DFT results

Q: What does GGA-PBE give for a nanosheet of Fe$_2$PCl (uniaxial strain ε$_{xx}$ = +1%, x ∥ shortest lattice vector)?
A: The net magnetic moment μ is 1.29 Bohr magnetons per atom.

Experimentally, Al0.2In0.8P (P63mc) has a band gap of 1.8 eV (nanostructure, 300 K, broad cathodoluminescence peak assigned to the shell).
Q: What does GGA-PBEsol give for In$_4$AlP$_5$ (#160)?
A: The calculated minimum direct band gap is 0.786 eV.

Q: What does r2SCAN meta-GGA give for Tl$_6$SiGeF$_{14}$ (#65) (at a pressure of 3 GPa)?
A: The unit-cell edge length a is 10.85 Å, the unit-cell edge length b is 10.89 Å, the c lattice constant is 5.832 Å, the D$_{calc}$ is 7.678 g/cc, the nearest-neighbor distance averaged over all atoms is 2.114 Å and the smallest first-neighbour distance of silicon is 1.694 Å.

Task: estimate the PET-OMat-S (machine-learned potential) result for In$_3$P$_2$As (#156).
Answer: formation energy from the elements -0.23 eV/atom

Task: estimate the PBE+D3(BJ) result for VSnS2Se2 (P3m1) (+1.5% biaxial strain in the (0001) plane).
Answer: net magnetic moment μ 0.17 Bohr magnetons per atom

Q: What does GGA-PBE give for Ba2CoSi2O7 (P-421m) (no spin) (remark: doubtful: it includes the strain energy of another functional's geometry)?
A: The total energy with respect to the ferromagnetically initialised solution is 1474 meV per Co atom.

In experiments on unstrained ZnS (F-43m), the volume is 20.51 Å³/atom (diffraction).
Task: estimate the PET-OMat-S (machine-learned potential) result for zincblende zinc sulfide (#216) ((001) biaxial strain, ε = +1.5%).
Answer: cell volume per atom 20.5 Å³ per atom

Experiment gives Sn (I41/amd) a volume of 27.06 Å³/atom (298 K, diffraction).
Q: What does r²SCAN+rVV10 give for simple cubic tin?
A: The cell volume per atom is 28.2 Å³ per atom.

Q: What does PBE+D3(BJ) give for HfSnS$_2$Se$_2$ (#156) ((0001) biaxial strain, ε = -1.5%)?
A: The calculated energy band gap is 0.37 eV.

Q: What does GGA-PBE give for Sn$_2$SiC (#25)?
A: The D(E) averaged from about 0.2 eV below to about 0.2 eV above E$_F$ is 0.461 states/eV per atom and the average v$_F$ is 6.224 10⁵ m/s.

Q: What does HSE06@PBE give for Pb$_2$SbNbO$_6$ (#38) ((001) biaxial strain, ε = +2.4%)?
A: The calculated energy band gap is 2.78 eV.

Task: estimate the DFT-LDA result for TiW$_2$NbSi$_4$ (#25) (ε_[010] = +2%, uniaxial).
Answer: D(E) averaged from about 0.2 eV below to about 0.2 eV above E$_F$ 0.465 states/eV per atom

Task: estimate the r²SCANh result for InGaScAlO$_6$ (#8).
Answer: calculated minimum direct band gap 4.039 eV

Task: estimate the DFT-LDA result for a sheet of GeS.
Answer: VBM depth below vacuum 4.76 eV

In experiments on unstrained WO3 (P21/c), the smallest direct gap is 3.5 eV (direct optical gap, photoelectrochemical).
Task: estimate the HSE06@PBE result for γ-tungsten trioxide ((001) biaxial strain, ε = +2%).
Answer: calculated minimum direct band gap 2.873 eV

Q: What does AM05 give for Co$_5$Cu$_3$ (#187) ((0001) biaxial strain, ε = -2.4%)?
A: The D(E) averaged from about 0.2 eV below to about 0.2 eV above E$_F$ is 0.842 states/eV per atom, the spin polarisation in the vicinity of the Fermi level is -61.46 % and the highest spin moment of any atom is 1.629 Bohr magnetons.

Task: estimate the GGA-PBEsol result for YScN$_2$ (#123) (ε_[100] = -4.5%, uniaxial).
Answer: c lattice constant 4.710 Å, D$_{calc}$ 5.378 g/cc, nearest-neighbor distance averaged over all atoms 2.305 Å, smallest first-neighbour distance of nitrogen 2.305 Å, d$_{max}$ from N to its first coordination shell 2.355 Å and mean ε$_{trans}$ 0.939 %

Task: estimate the GGA-PBEsol result for Y2ScInN4 (P2/m) (-1.5% biaxial strain in the (010) plane, other dimensions held).
Answer: nearest-neighbor distance averaged over all atoms 2.305 Å, smallest first-neighbour distance of indium 2.327 Å and d$_{max}$ from In to its first coordination shell 2.367 Å

Task: estimate the GGA-PBE result for MoSeTe (P63mc) (+0.5% biaxial strain in the (0001) plane).
Answer: calculated energy band gap 0.64 eV

Q: What does MACE-MPA-0 (machine-learned potential) give for C15 LaNi$_2$ (#227) (biaxially strained by +1.5% in the (111) plane, cell otherwise fixed)?
A: The strain energy is 5.015 meV per atom and the mean in-plane stress σ$_∥$ (positive = tensile) is 3.103 GPa.

As measured, unstrained CdTe (zincblende, F-43m) has a hole mass of 0.75 m_e.
Q: What does GGA-PBEsol give for wurtzite CdTe (P63mc) (-2% biaxial strain in the (0001) plane)?
A: The orientationally averaged effective hole mass (harmonic average) is 0.167 mₑ, the strain energy is 6.513 meV per atom and the mean in-plane stress σ$_∥$ (positive = tensile) is -1.545 GPa.

Q: What does GGA-PBEsol give for Pb$_3$ZrTi$_2$O$_9$ (#6) (ε_[010] = -0.5%, uniaxial) (remark: doubtful)?
A: The electron effective mass is 1.01 mₑ.

Q: What does optB88-vdW give for TaNbW$_2$ (#10) (ε_[010] = +3%, uniaxial)?
A: The D(E) averaged from about 0.2 eV below to about 0.2 eV above E$_F$ is 0.658 states/eV per atom.

Q: What does GGA-PBEsol give for NiRu (#123)?
A: The D(E) averaged from about 0.2 eV below to about 0.2 eV above E$_F$ is 1.357 states/eV per atom, the average v$_F$ is 3.758 10⁵ m/s, the direction-averaged Drude plasma frequency is 7.532 eV, the Drude plasma frequency for light polarized in the basal plane is 7.716 eV, the intraband plasma frequency ω$_p$ (E ∥ c) is 7.149 eV and the mean ρ$_0$ × λ over crystal directions is 4.344 10⁻¹⁶ Ω m².